Calculations on A15 triniobium aluminide (Pm-3n) (NSP calculation) with r2SCAN yield a formation energy of -0.2 eV/atom. Measurements on Nb3Al (Pm-3n) find a formation enthalpy of -77 kJ/mol, or -0.2 eV/atom (powder, 298 K, Knudsen effusion vapour pressure).
With HSE06, we obtain for garnet-type Na3Ga3Te2O12 a calculated least direct gap of 4.00 eV and a calculated band gap with spin-orbit coupling of 4.00 eV.
With r2SCAN, we obtain for Li5ICl4 (R-3m) a density of 2.67 g/cm³, an energy above competing phases of 47 meV/atom and a cohesive energy of 3.32 eV/atom.
With r2SCAN, we obtain for K4HfO4 (P-1) a magnetic moment of 0.0 μB/atom.
With r2SCAN+rVV10, we obtain for Sr8P5F (P1) a formation energy of -1.6 eV/atom.
With HSE06, we obtain for LiSi2P3 (Cc) a magnetic moment of 0.0 μB/atom.
Calculations on Sr2Pd2In (C2/c) with r2SCAN+rVV10 (remark: metallic, and in good metals electrons carry most of the heat) yield an electronic thermal conductivity by Wiedemann Franz at 300 K (r2SCAN) of 27.00 W/(m K), a Debye mean of the sound speeds of 2.16 km/s, a highest sound speed in any direction of 4.15 km/s, a lowest sound speed in any direction of 1.73 km/s, an acoustic impedance of a polycrystal of 24.5 MRayl and a least lattice thermal conductivity at 300 K by Cahill's model of 0.47 W/(m K).
With r2SCAN+rVV10, we obtain for Y2BC2 (I4/mmm) a shear modulus of 42 GPa and a Young's modulus of 114 GPa.
Calculations on RbCu2Se2 (I4/mmm) with r2SCAN+rVV10 yield a density of 5.60 g/cm³, an energy above competing phases of -46 meV/atom, a cohesive energy of 3.55 eV/atom and a states at Fermi level of 0.49 per eV per atom.
Calculations on a (101)-oriented Th2Tl surface (I4/mcm) with PBEsol yield a work function of 3.4 eV.
With r2SCAN+D4, we obtain for Cu2MoBr6 (R-3) a magnetic moment of 0.2 μB/atom.
Calculations on the neutral Vac_In defect in Rh2HfIn (I4/mmm) (indium-rich environment) with r2SCAN yield a formation energy of 2.6 eV.
With r2SCAN, we obtain for NpRu6Ga5 (Cmmm) (remark: 73% if the elements aren't told apart) a share of the equilibrium shape on its main form of face of 50 %.
With a learned potential, harmonic, on a structure that the potential relaxed and DFT didn't, we obtain for Hg3Cd8MnTe12 (P1) (element: Mn) a lowest optical phonon at Γ (negative if imaginary) by a learned potential of 24 cm⁻¹, a highest phonon at Γ without the LO shift by a learned potential of 190 cm⁻¹, a lowest phonon among the waves that double the cell (negative if imaginary) by a learned potential of 20 cm⁻¹, a most imaginary phonon (negative, or 0 if there is none) by a learned potential of 0 cm⁻¹, a top of the phonon spectrum by a learned potential of 194 cm⁻¹ and a mean phonon frequency by a learned potential of 102 cm⁻¹.
Calculations on BaAlGeH (P3m1) with r2SCAN yield a calculated band gap of 1.0 eV.
Calculations on HfTiC2 (R-3m) (start: r²SCAN) with G0W0@r2SCAN yield a quasiparticle weight Z at the Fermi level by G0W0 from r2SCAN of 0.71, a narrowing of the bands at the Fermi level by G0W0 from r2SCAN of -3 % and an occupied bandwidth by G0W0 from r2SCAN of 6.12 eV.